First-principles data

* ordered NaBiS1.5Te0.5 (Cm, no. 8): LDA mean electron mass 0.19 electron masses
* ordered HgS0.5Se0.5 (P3m1, no. 156), (11-20) slab, film thickness 6.4 Å: PBEsol electron affinity 4.47 eV
* SnV2NbO8 (Immm, no. 71): HSE06 net moment 0.25 μB per atom
* Cd3Se2Te (P3m1, no. 156), (11-20) slab, film thickness 9.0 Å: PBE surface energy 0.21 J/m²
* WGeSi (C2/m, no. 12): r²SCAN density of states within about 0.4 eV of the Fermi level 0.141 states/eV per atom
* Pb3STe2 (P-3m1, no. 164), (10-10) slab, film thickness 3.9 Å: PBEsol (remark: doubtful: it includes the strain energy of another functional's geometry) surface energy 0.52 J/m²
* delta-AuSn (P63/mmc), Sb substituting for Sn, 1 in 16: PBE substitution energy 0.23 eV
* CrMnGe2 (Fm-3m, no. 225), (110) slab, film thickness 4.1 Å: MACE-MPA-0 (machine-learned potential) surface energy 0.57 J/m²
* ReWSe4 (Cm, no. 8), freestanding sheet, 3-layer-thick film: PBE+rVV10L work function 4.21 eV
* Pt3TeSSe4 (Cm, no. 8): vdW-DF-C09 density of states within about 0.4 eV of the Fermi level 0.281 states/eV per atom
* MoTiN2 (P-3m1, no. 164), (10-10) slab, film thickness 9.7 Å: PET-OMat-S (machine-learned potential) surface energy 1.51 J/m²
* Al2CuNi (P4/mmm, no. 123): SevenNet-0 (machine-learned potential) (remark: doubtful: it relaxed to a cell whose proportions differ from the given one's by over 8%) volume 12.8 Å³ per atom
* cadmium chloride (R-3m, no. 166), freestanding sheet, 1L: PBE+D3 electron affinity 3.94 eV
* GaInCdO4 (Imma, no. 74): MACE-MPA-0+D3(BJ) (machine-learned potential) shear modulus (Hill average) 45.47 GPa, Young's modulus (Hill average) 123.0 GPa, energy of mixing from CdIn2O4 and CdGa2O4 in the Fd-3m structure 17.83 meV/atom
* NaPSe2 (C2/m, no. 12): RPBE calculated widest gap near the Fermi level 0.624 eV, calculated gap between filled and empty levels 0.624 eV
* chromium, (001)-oriented film, ~10 Å thick: WC (remark: doubtful) calculated band gap 0.00 eV
* MoTaN2 (P-3m1, no. 164), (10-10) slab, film thickness 9.9 Å: PBEsol mean distance to the nearest neighbour 2.129 Å, distance between the film's outermost nuclei 8.710 Å, shortest distance between two atoms 2.086 Å
* hexagonal Li2Ca: PBEsol volume 27.1 Å³ per atom [experimental value: volume 28.97 Å³/atom (diffraction)]
* TiSi, (010) film, about 10 Å thick: SCAN work function 3.68 eV
* Na2HCl (C2/m, no. 12), Se dopant on a Cl site, biaxial ε_∥ = +0.5% in (10-10) ({211} in cubic indices), 1/9 substitution: PBE+D3(BJ) net spin moment of the cell 1 μB, largest spin moment on one atom 0.882 μB
* ilmenite cadmium metastannate, (0001) slab, film thickness 14.8 Å: LDA ionization potential 6.69 eV
* O3-potassium chromium disulfide, (11-20) slab, film thickness 7.2 Å: PBEsol ionization potential 3.27 eV
* Sn2Si3Ge5 (Cm), Ga substituting for Sn (site 1 of 2), 1 in 6: rev-vdW-DF2 (remark: doubtful: it includes the strain energy of another functional's geometry) substitution energy -0.33 eV
* MoSTe (P-3m1, no. 164), freestanding sheet, 1L: PBE+D3(BJ) energy of formation -0.46 eV per atom
* WSSe (P-3m1, no. 164), freestanding sheet, 3-layer-thick film: PET-OMat-S+D3(BJ) (machine-learned potential) cleavage energy 0.57 J/m²
* InScGeSiO7 (P1, no. 1): revPBE (remark: doubtful: it includes the strain energy of another functional's geometry) energy of mixing from Sc2GeSiO7 and In2GeSiO7 in the Cm structure 0.080 meV/atom
* 3R-tantalum disulfide, freestanding sheet, 1L: PBE+D3(BJ) cleavage energy 0.54 J/m²
* MnP-type nickel monosilicide (Pnma, no. 62), (100) slab, film thickness 10.3 Å: PBEsol density of states within about 0.2 eV of the Fermi level 0.401 states/eV per atom
* NbW2 (I4/mmm), neutral W-on-Nb antisite, 27-atom cell: vdW-DF2 density of states within about 0.4 eV of the Fermi level 0.437 states/eV per atom
* ordered Mg0.5Cd0.5Te (P3m1, no. 156), (11-20) slab, film thickness 4.6 Å: HSE06@PBE ionization potential 6.28 eV
* SnNiCoSi (P4mm, no. 99), (110) slab, film thickness 6.8 Å: LDA surface energy 1.05 J/m²
* ordered Cs0.5Rb0.5H (R-3m, no. 166), (11-20) slab, film thickness 4.4 Å: HSE06@PBE electron affinity 0.73 eV